First-principles data

According to DFT (PBEsol), rhombohedral MgCd₃Te₃Se (#160) (remark: without LO-TO splitting) has a maximum zone-center phonon frequency (no LO-TO splitting) of 266 1/cm. At the DFT (PBEsol) level, orthorhombic Mg₃Co₂Cu (#65) (remark: without LO-TO splitting) shows a maximum zone-center phonon frequency (no LO-TO splitting) of 336 1/cm. According to HSE06+D3, trigonal Sr₂CdBr₆ (#162) (under 1.5 GPa pressure) (remark: without LO-TO splitting) has a maximum zone-center phonon frequency (no LO-TO splitting) of 165 1/cm. At the PET-OMat-S (machine-learned potential) level, trigonal CdPbSeTe (#156) (remark: without LO-TO splitting) shows a maximum zone-center phonon frequency (no LO-TO splitting) of 146 1/cm. At the DFT (PBEsol) level, tetragonal Ti₈CuRuRh₂ (#139) (remark: without LO-TO splitting) shows a maximum zone-center phonon frequency (no LO-TO splitting) of 328 1/cm. At the DFT (r2SCAN) level, orthorhombic HfTi₂Os₃Al₆ (#44) (remark: without LO-TO splitting) shows a maximum zone-center phonon frequency (no LO-TO splitting) of 408 1/cm. At the hybrid DFT (HSE06) level, monoclinic NaLiSrBr₄ (#8) (under 3 GPa pressure) (remark: without LO-TO splitting) shows a maximum zone-center phonon frequency (no LO-TO splitting) of 279 1/cm. According to hybrid DFT (HSE06), tetragonal In₂PtAg (#123) (remark: without LO-TO splitting) has a maximum zone-center phonon frequency (no LO-TO splitting) of 165 1/cm. At the DFT (PBEsol) level, trigonal Pt₂ZnGa₂ (#164) (remark: without LO-TO splitting) shows a maximum zone-center phonon frequency (no LO-TO splitting) of 223 1/cm. According to DFT (PBEsol), tetragonal Na₂BaP₂ (#139) (remark: without LO-TO splitting) has a maximum zone-center phonon frequency (no LO-TO splitting) of 398 1/cm. At the DFT (r2SCAN) level, Hg2Ag3 (C2/m) (remark: without LO-TO splitting) shows a maximum zone-center phonon frequency (no LO-TO splitting) of 119 1/cm. At the DFT (PBEsol) level, HfZrCSe (R3m) (remark: without LO-TO splitting) shows a maximum zone-center phonon frequency (no LO-TO splitting) of 573 1/cm. According to DFT (r2SCAN), tetragonal NaLi₂AgI₄ (#121) (uniaxial [110] strain of -4.5%, laterally clamped) (remark: without LO-TO splitting) has a maximum zone-center phonon frequency (no LO-TO splitting) of 301 1/cm. At the DFT (PBEsol) level, monoclinic CaV₂O₆ (#12) (remark: without LO-TO splitting) shows a maximum zone-center phonon frequency (no LO-TO splitting) of 998 1/cm. Experimentally, CaV2O6 (C2/m) has a highest zone-centre phonon of 958 cm⁻¹ (powder, Raman spectroscopy). At the DFT (PBEsol) level, rhombohedral ZnSiN₂ (#160) (under 9 GPa pressure) (remark: without LO-TO splitting) shows a maximum zone-center phonon frequency (no LO-TO splitting) of 1038 1/cm. According to DFT (LDA), trigonal Ba₂CaSe₃ (#164) (remark: without LO-TO splitting) has a maximum zone-center phonon frequency (no LO-TO splitting) of 218 1/cm. At the hybrid DFT (HSE06) level, tetragonal SrRu₂GeAs (#107) ((001) biaxial strain, ε = +1%) (remark: without LO-TO splitting) shows a maximum zone-center phonon frequency (no LO-TO splitting) of 280 1/cm. At the SOGGA level, NaCuZnSnSe4 (I-4) (remark: without LO-TO splitting) shows a maximum zone-center phonon frequency (no LO-TO splitting) of 230 1/cm. At the PET-OMat-S (machine-learned potential) level, monoclinic Pb₇Sn₃ (#12) (remark: without LO-TO splitting) shows a maximum zone-center phonon frequency (no LO-TO splitting) of 76 1/cm. According to DFT (PBEsol), TaNi6In (P4/mmm) (remark: without LO-TO splitting) has a maximum zone-center phonon frequency (no LO-TO splitting) of 264 1/cm. At the PET-OMat-S (machine-learned potential) level, tetragonal Ti₂ZrNi₄Sb₄ (#121) (remark: without LO-TO splitting) shows a maximum zone-center phonon frequency (no LO-TO splitting) of 262 1/cm. At the DFT (PBEsol) level, wurtzite CdSe (P63mc) (remark: without LO-TO splitting) shows a maximum zone-center phonon frequency (no LO-TO splitting) of 186 1/cm. At the DFT (r2SCAN) level, tetragonal IrRuGe₄ (#123) (remark: without LO-TO splitting) shows a maximum zone-center phonon frequency (no LO-TO splitting) of 188 1/cm. According to DFT (r2SCAN), Ti3N2O3 (Cmcm) (remark: without LO-TO splitting) has a maximum zone-center phonon frequency (no LO-TO splitting) of 742 1/cm.